monoclinic Zr₆Sb₂N (space group C2/m, no. 12), (203̄) face
functional: r2SCAN
work function: 3.79 eV

tetragonal CsCdBi (space group P4/nmm, no. 129)
functional: r2SCAN+rVV10
density: 6.63 g/cm³
energy above competing phases: -74 meV/atom
cohesive energy: 1.99 eV/atom
states at Fermi level: 0.12 per eV per atom

rhombohedral AgCTeO₃F₃ (space group R3̄, no. 148)
functional: r2SCAN+rVV10
energy of formation: -0.98 eV per atom

orthorhombic TiGeSi (space group Cmcm, no. 63), (131) face
functional: r2SCAN
surface energy: 1.42 J/m²

Cd4TeSe3 (space group Pmm2)
functional: r2SCAN+rVV10
volume: 29.8 Å³ per atom

trigonal CaSb₄Te₇ (space group P3̄m1, no. 164), (101̄4) face
functional: r2SCAN+rVV10
surface energy: 0.42 J/m²

InNb3O9 (space group P21)
functional: the study of doping limits (r2SCAN, against HSE06's band edges)
n-type doping limit below the conduction-band bottom: 0.25 eV
p-type doping limit above the valence-band top: 2.32 eV

monoclinic Mn₅Fe₅Ga₂ (space group C2/m, no. 12), (311) face
functional: r2SCAN
surface energy: 1.82 J/m²

cubic Sc₂GeSe₄ (space group Fd3̄m, no. 227), (311) face
functional: r2SCAN+rVV10
surface energy: 0.60 J/m²

tetragonal In₃GaTe₄ (space group I4̄2m, no. 121)
functional: r2SCAN+rVV10
volume: 31.0 Å³ per atom

CdC4N2H10Cl4F6 (space group C2/c)
functional: a hybrid's calculation of manganese's light (HSE06 ΔSCF on r2SCAN+U's structure, scaled to measurement)
energy of Mn²⁺'s emission: 2.022 eV

SrCa2F6 (space group I4/mmm)
functional: r2SCAN+U, scaled to measurement
energy of Mn²⁺'s emission from r2SCAN+U: 2.36 eV

tetragonal Cd₄ZnTe₅ (space group I4̄, no. 82), (132) face
functional: r2SCAN
surface energy: 0.28 J/m²

TiCoGe (space group P-62m)
functional: r2SCAN
largest atomic moment: 1.17 μB
magnetisation: 0.00 T
size of the spin polarisation at Fermi level: 0.00 %
lead of parallel spins over the best other order: -81 meV per magnetic atom

orthorhombic Rb₂ErCl₅ (space group Pnma, no. 62)
functional: r2SCAN+rVV10
density: 3.55 g/cm³
energy above competing phases: 8 meV/atom

orthorhombic YCr₂B₆ (space group Immm, no. 71), (121) face, spin-paired calculation
functional: r2SCAN
work function: 4.35 eV

orthorhombic Mg₁₅Hf₄₈BiN₁₆ (space group Fmm2, no. 42)
functional: r2SCAN
volume: 17.8 Å³ per atom

monoclinic La₂₄Ti₇SbO₄₈ (space group Cm, no. 8)
functional: HSE06
density: 5.83 g/cm³
energy above competing phases: 80 meV/atom

monoclinic MgVSi₂O₆ (space group C2/c, no. 15)
functional: r2SCAN+U
largest atomic moment: 2.22 μB
magnetisation: 0.00 T
lead of parallel spins over the best other order: -120 meV per magnetic atom

rhombohedral AgScS₂ (space group R3m, no. 160)
functional: HSE06
calculated band gap: 2.16 eV

tetragonal Sr₃MgSe₄ (space group P4/mmm, no. 123)
functional: G0W0 with spin-orbit coupling
calculated band gap: 3.46 eV

rhombohedral Y₂Zn₁₇ (space group R3̄m, no. 166)
functional: r2SCAN
energy of the cheapest swap of two unlike atoms: 2.33 eV

rhombohedral Sb₂TeSe₂ (space group R3m, no. 160)
functional: r2SCAN+D4
shear modulus: 19 GPa
Young's modulus: 48 GPa

orthorhombic Mg₅NbRh₆ (space group Cmmm, no. 65), He interstitial defect (Heᵢ)
functional: r2SCAN
remark: in a cell of 24 atoms
binding energy of one added He atom: -3.38 eV
volume that one added He atom takes up: 9.6 Å³

CsBC2F8 (space group P21/m)
functional: r2SCAN
energy of formation: -2.16 eV per atom

orthorhombic ZnGaAsS (space group Pmn2₁, no. 31)
functional: r2SCAN
electronic permittivity by r2SCAN: 7.91

6H-perovskite Ba₃BiRu₂O₉, (010) face
functional: r2SCAN
surface energy: 0.68 J/m²

monoclinic CaFeReO₆ (space group Pc, no. 7)
functional: HSE06 (on a learned potential's structures, which DFT didn't relax again where its forces were small, with any size correction from that potential's own relaxations, and in HSE06's lattice)
migration barrier for interstitial H along the easiest path, by HSE06: 1.30 eV

orthorhombic ScNi₁₂B₆ (space group Cmc2₁, no. 36)
functional: r2SCAN
energy of formation: -0.35 eV per atom

rhombohedral Zn₂Ga₂O₅ (space group R3m, no. 160)
functional: HSE06
calculated least direct gap: 3.00 eV

cubic Hf₃Al₂N (space group P4₁32, no. 213), (110) face
functional: r2SCAN
surface energy: 1.97 J/m²

tetragonal ThIrSi₃ (space group I4mm, no. 107), (101) face
functional: r2SCAN
surface energy: 1.54 J/m²